crystal & symmetry & system & functional & remark & electron work function [eV] & observed \\
\hline
(010) PtCu3 surface & C2/m & thickness t = 4.1 Å & PBEsol & - & 4.82 & - \\
(10-10) Hf3Sb2S3 surface & P-62m & thickness t = 6.2 Å & PBEsol & - & 3.61 & - \\
(010) FeNiB2 surface & Pmc21 & thickness t = 11.7 Å & LDA & doubtful & 5.45 & - \\
arsenic & - & (11-20)-cut slab, t ≈ 10 Å, outermost As atoms replaced with P & PBE & doubtful & 4.97 & - \\
CsFe2As2 & I4/mmm & (101) surface, 3.6 Å film & PBEsol & - & 4.06 & CsFe2As2 (122-type iron arsenide, I4/mmm): work function = 1.3 eV ((001) face, photoemission spectroscopy) \\
CoFe & Imma & (010) surface, 5.9 Å film & PBE & - & 3.91 & - \\
Bi2Sb2SeTe5 & - & neutral vacancy on the Bi sublattice (V_Bi) (next to 2 Se and 4 Te) in a sheet, 20-atom supercell & PBEsol & doubtful & 5.10 & - \\
Ni3In2Bi2 & C2/m & (001) surface, 5.1 Å film & r2SCAN & - & 4.18 & - \\
PdNiGeSi & - & (010) film, about 12 Å thick (on the ordered crystal's own axes), with Ta for the outermost Ge & PBE & - & 4.06 & - \\
Pt2AuAg & C2/m & (010) surface, 8.4 Å film & LDA & - & 5.17 & - \\
(10-10) MnNiTe2 surface & P-3m1 & thickness t = 3.5 Å & WC & - & 4.50 & - \\
(001) rutile ruthenium dioxide surface & - & thickness t = 6.2 Å & PBEsol & - & 4.62 & RuO2 (P42/mnm): work function = 4.8 eV \\
(100) Pd2Co3NiO6 surface & C2/m & thickness t = 7.1 Å & PBE & - & 4.94 & - \\
Ru2GeSi & P21 & (100) surface, 14.4 Å film & r2SCAN & - & 4.61 & - \\
TiPtSe2Te2 & - & Sb substituting for Te (next to 3 Ti) in a sheet, 1 in 8 & PBE & doubtful & 4.95 & - \\
orthorhombic LaTiO3 & Pnma & (001) surface, 11.0 Å film & PBEsol & - & 2.69 & - \\
TiTaC2 & P4/mmm & (110) surface, 4.4 Å film & r2SCAN & doubtful & 3.40 & - \\
(100) Nb2VN3 surface & Pmn21 & thickness t = 8.7 Å & PBE & - & 4.02 & - \\
(10-10) HfZrN2 surface & R-3m & thickness t = 3.7 Å & PBE & - & 2.84 & - \\
yttrium monochloride & R-3m & free-standing 2D crystal, 2-layer stack & r2SCAN+D3(BJ) & - & 4.65 & - \\
(001) NaCl-type scandium bismuthide surface & - & thickness t = 14.9 Å & PBEsol & - & 4.21 & - \\
GeSi2C2Sn & P3m1 & (11-20) surface, 5.2 Å film & PBE & - & 4.55 & - \\
(110) CsCl-type TiFe surface & - & thickness t = 8.2 Å & PBEsol & - & 4.61 & - \\
NiCu6 & - & (001)-cut slab, roughly 8 Å in thickness, a {311} face of the cubic parent, outermost copper substituted with ruthenium & PBEsol & - & 4.91 & - \\
Ni2TlS2 & I4/mmm & (100) surface, 7.4 Å film & PBEsol & - & 4.64 & - \\
(010) TiPdSi2 surface & P21/m & thickness t = 3.5 Å & PBE & - & 4.56 & - \\
RuSbS & P21/c & (001) surface, 8.6 Å film & HSE06 & - & 4.90 & - \\
(11-20) 6R-calcium disilicide surface & - & thickness t = 9.7 Å & PBE+D3 & - & 3.85 & - \\
(010) TaAsO surface & P21/c & thickness t = 8.4 Å & PBEsol & - & 4.39 & - \\
(001) B20 manganese monosilicide surface & - & thickness t = 6.7 Å & PBEsol & - & 4.39 & - \\
(110) zincblende gallium bismuthide surface & - & thickness t = 6.8 Å & PBE & - & 4.21 & - \\
(11-20) La3ScGe3 surface & P-6m2 & thickness t = 11.7 Å & PW91 & - & 3.10 & - \\